DFT results

[r²SCAN] orthorhombic Zr3N4 (zirconium(IV) nitride) (Pnma): theoretical minimum direct band gap = 1.460 eV [experiment: Zr3N4 (cubic (c-Zr3N4), I-43d): band gap = 1.6 eV]
[HSE] RbKSe (P4/nmm): theoretical minimum direct band gap = 2.735 eV
[HSE06+D3] WSSe (P-6m2), +1.2% shear strain between [1-100] and [0001]: theoretical minimum direct band gap = 1.345 eV, E(ε) − E(0) = 0.135 meV per atom, shear stress σs = 0.156 GPa [experiment: WSSe (alloy, P63/mmc): optical gap = 1.77 eV (1 layer, micro-photoluminescence peak)]
[DSH] monoclinic In3AlSe6 (Cm): theoretical minimum direct band gap = 1.641 eV
[r²SCAN+rVV10] SrPbCdO2Br2 (Cm): theoretical minimum direct band gap = 3.231 eV
[DSH+SOC] trigonal LaY2LuO6 (P3m1), -0.5% isotropic strain within the (0001) plane: theoretical minimum direct band gap = 6.978 eV
[HSE] triclinic CuAgIn2Se2Te2 (P1), [010]–[100] shear strain: +2.25%: theoretical minimum direct band gap = 0.895 eV, E(ε) − E(0) = 1.184 meV per atom, shear stress σs = 0.576 GPa
[GGA-PBEsol] orthorhombic Be2CdSSe2 (Cmc21), in the Be2ZnSSe2 lattice: theoretical minimum direct band gap = 2.808 eV
[HSE] tetragonal Na2Cd2F4BrCl (I4mm): theoretical minimum direct band gap = 4.348 eV
[HSE] tetragonal CsRbH2Cl4 (I422): theoretical minimum direct band gap = 6.691 eV
[HLE17] InAl6N7 (R3m), +1% uniaxial strain along [0001]: theoretical minimum direct band gap = 1.609 eV
[DSH] trigonal CaZn7S5Se3 (P3m1): theoretical minimum direct band gap = 2.954 eV